| Formula | Symmetry | Case | experiment | Method | Average volume per atom [Å³ per atom] |
|---|---|---|---|---|---|
| NaCl-type CaSe | - | +1.5% uniaxial strain along [001] | - | MACE-MPA-0+D3(BJ) (machine-learned potential) | 25.8 |
| ScAlN2 | R3m | +0.5% uniaxial strain along [1-100] | - | SevenNet-0+D3(BJ) (machine-learned potential) | 12.2 |
| delafossite CuAlO2 | R-3m, no. 166 | +0.5% biaxial strain in the (0001) plane | unstrained CuAlO2 (R-3m): volume 10.04 Å³/atom (diffraction) | rigid-ion Morse (force field) | 9.9 |
| rock-salt CaO | Fm-3m | -1.6% uniaxial strain along [111] | unstrained CaO (Fm-3m): volume 13.97 Å³/atom (293 K, diffraction) | rev-vdW-DF2 | 13.9 |
| rock-salt AgCl | Fm-3m | started as rocksalt | volume 21.33 Å³/atom (diffraction) | GFN1-xTB (tight binding) | 21.7 |
| Hf4CN2 | I4/mmm | - | - | DFT (LDA) | 13.0 |
| rock-salt YAs | - | - | volume 24.21 Å³/atom (diffraction) | DFT (r2SCAN) | 24.7 |
| cubic La4P3Se | Pm-3m, no. 221 | - | - | PET-OMAD-S (machine-learned potential) | 27.0 |